{"formula": "Hg2Al3GaTe8", "sg": "C2, No. 5", "xc": "PET-OMAD-S (machine-learned potential)", "remark": "without LO-TO splitting", "highest-frequency Γ mode without LO–TO splitting [cm⁻¹]": 335}
{"formula": "Hf4Zr2CoBi2", "sg": "Amm2, No. 38", "xc": "PBEsol", "formation energy [eV atom⁻¹]": -0.4}
{"formula": "Mo4Rh8Co3Ni", "sg": "Cm", "case": "+2% biaxial strain in the (010) plane", "xc": "optB88-vdW", "magnetization M [Bohr magnetons per atom]": 0.1}
{"formula": "1T-PtSe2", "sg": "P-3m1", "case": "+1% uniaxial strain along [11-20], other dimensions held", "xc": "MN12-L", "theoretical band gap [eV]": 0.0, "experiment": "PtSe2 (1T, P-3m1): band gap = 0.62 eV (film, bilayer, scanning tunneling spectroscopy)"}
{"formula": "CAsF5N2OSe2", "sg": "P21/c", "xc": "rVV10", "atomic volume [Å^3/atom]": 15}
{"formula": "BaHOBr", "sg": "P63mc", "case": "on the lattice of SrHOBr", "xc": "optB88-vdW", "theoretical band gap [eV]": 5.0}
{"formula": "ordered GaTe0.5S0.5", "sg": "P4/mmm, No. 123", "xc": "r²SCAN", "lattice constant a [angstrom]": 3.945, "c [angstrom]": 5.591, "volumetric mass density [g cm⁻³]": 5.708, "nearest-neighbor distance averaged over all atoms [angstrom]": 2.789}
{"formula": "C26H10N4", "sg": "P-1, No. 2", "case": "at a pressure of 4 GPa", "xc": "rVV10", "remark": "doubtful: the cell isn't fully relaxed", "atomic volume [Å^3/atom]": 9, "experiment": "C26H10N4 (P-1) at ambient pressure: volume = 12.45 Å³/atom (100 K, diffraction)"}
{"formula": "BeHg3S4", "sg": "P-43m, No. 215", "xc": "HSE06", "lattice constant a [angstrom]": 5.645, "volumetric mass density [g cm⁻³]": 6.821, "nearest-neighbor distance averaged over all atoms [angstrom]": 2.300, "distance from mercury to the closest atom in its first coordination shell [angstrom]": 2.560, "largest Hg–ligand distance in the first coordination shell [angstrom]": 2.560}
{"formula": "CBrN", "sg": "P4/nmm, No. 129", "xc": "HSE06+D3", "lowest zone-centre optic mode frequency (negative when imaginary) [cm⁻¹]": 42.46}
{"formula": "chalcopyrite CuInTe2", "case": "-1% (001) biaxial strain", "xc": "HSE06", "lattice constant a [angstrom]": 6.185, "c [angstrom]": 12.65, "volumetric mass density [g cm⁻³]": 5.950, "nearest-neighbor distance averaged over all atoms [angstrom]": 2.651, "distance from copper to the closest atom in its first coordination shell [angstrom]": 2.600, "largest Cu–ligand distance in the first coordination shell [angstrom]": 2.600, "experiment": "unstrained CuInTe2 (chalcopyrite, I-42d): density = 6.1 g/cm³; unstrained CuInTe2 (tetragonal, I-42d): a = 6.179, c = 12.36 Å"}
{"formula": "TiPd3", "sg": "Pmmn, No. 59", "case": "+3% (001) biaxial strain", "xc": "PBEsol", "strain energy [meV atom⁻¹]": 23.38, "average in-plane normal stress (+ tensile, − compressive) [GPa]": 8.399}